(100)-oriented Bi4Sc5Se surface (I4/mmm), slab thickness = 8.3 Å
functional: r2SCAN+SOC
work function φ: 3.78 eV

MgZr2Ti (P4/mmm), neutral H interstitial, 36-atom cell, from the pure elements
functional: r2SCAN+D3(BJ)
remark: doubtful: it includes the strain energy of another functional's geometry
formation energy: -0.87 eV

In2NiDy (Cmcm)
functional: hybrid DFT (HSE06)
computed band gap Eg: 0.00 eV

cinnabar-type CdTe (P3121), Bi substituting for Cd, 1 in 12
functional: MS-B86bl
remark: doubtful: it includes the strain energy of another functional's geometry
ΔE_sub: 1.83 eV

ReNb2TaS8 (Imm2), point defect Se_S (site 3 of 4), site fraction 1/16
functional: rev-vdW-DF2
remark: doubtful: the cells may differ in a second way, such as a distortion that only some of them made, so their differences needn't come from the stated change
density of states within about 0.4 eV of the Fermi energy: 0.373 states/eV per atom

MgScNi4 (F-43m)
functional: DFT (PBEsol)
density of states within about 0.4 eV of the Fermi energy: 0.828 states/eV per atom

(001)-oriented PdTi4 surface (I4/mmm), slab thickness = 8.5 Å
functional: DFT (r2SCAN)
surface energy per unit area: 1.70 J/m2

orthorhombic MnGeN2
functional: DFT (r2SCAN)
unit cell dimension a: 5.452 Å
lattice constant b: 6.609 Å
lattice parameter c: 5.255 Å
experiment: a = 5.497, b = 6.664, c = 5.251 Å (293 K, powder XRD, on the paper's own axes)

HfPd4Zn5 (P4/mmm), (110) surface, 6.5 Å film
functional: DFT (PBEsol)
work function φ: 4.59 eV

Al2PdFe (P4/mmm)
functional: SevenNet-l3i5 (machine-learned potential)
heat of formation: -0.67 eV atom⁻¹

TaK3SeTe3 (R3m)
functional: hybrid DFT (HSE06)
computed largest gap near EF: 2.053 eV
computed energy gap between occupied and unoccupied states: 2.053 eV

Au5Zn4Ge (P4/mmm), (110) surface, 6.8 Å film
functional: DFT (PBEsol)
work function φ: 4.78 eV

AlGa2As3 (R3), point defect V_Al^0 (site 1 of 2), 48-atom supercell, referenced to the pure elements
functional: DFT (PBEsol)
formation energy: 3.57 eV

WZr3N6 (Cmc21), point defect V_W^0, calculated in a cell of 40 atoms
functional: DD-RSH-CAM+SOC
computed largest gap near EF: 2.026 eV
computed energy gap between occupied and unoccupied states: 2.026 eV

In2Au2Ni3 (R-3m), point defect Ga_In, 12.5% Ga-doped
functional: DFT-LDA
density of states within about 0.4 eV of the Fermi energy: 0.588 states/eV per atom

Ti8C3N2 (C2/m), point defect V_Ti^0 (next to 2 C and 1 N), 26-atom supercell, referenced to the pure elements
functional: DFT (r2SCAN)
formation energy: 3.94 eV

GaCo3Sc2 (P63/mmc)
functional: DFT (r2SCAN)
remark: doubtful: the cells may be in different spin or electronic states, so their differences needn't come from the stated change
elastic constant C33: 260.0 GPa
elastic constant C44: 44.14 GPa

Al5Si (P-62m)
functional: DFT (r2SCAN)
V/N: 15.6 Å^3/atom

Cu4ScMg (F-43m), point defect V_Mg^0, calculated in a cell of 48 atoms
functional: hybrid DFT (HSE06)
density of states within about 0.4 eV of the Fermi energy: 0.390 states/eV per atom

Sr2CuO3 (Immm), Ta substituting for Cu, 1 in 5
functional: AM05
density of states within about 0.4 eV of the Fermi energy: 0.183 states/eV per atom

VFe6Ga (P4/mmm)
functional: PBEsol+DMFT
highest long-lived on-site d-electron moment in the paramagnetic (PM) phase: 2.356 μB
largest instantaneous d-shell moment m_inst: 2.632 μB

ZnCaGe (P-62m)
functional: hybrid DFT (HSE06)
density of states within about 0.2 eV of the Fermi energy: 0.049 states/eV per atom

Ti5Co3Al2 (P4/mmm)
functional: PBEsol+DMFT
highest long-lived on-site d-electron moment in the paramagnetic (PM) phase: 0.552 μB
largest instantaneous d-shell moment m_inst: 1.667 μB
quasiparticle mass enhancement 1/Z: 1.587

AlAu2La2 (P4/mbm), point defect V_La^0, 30-atom supercell, referenced to the pure elements
functional: r2SCAN+SOC
remark: doubtful: it includes the strain energy of another functional's geometry
formation energy: 3.11 eV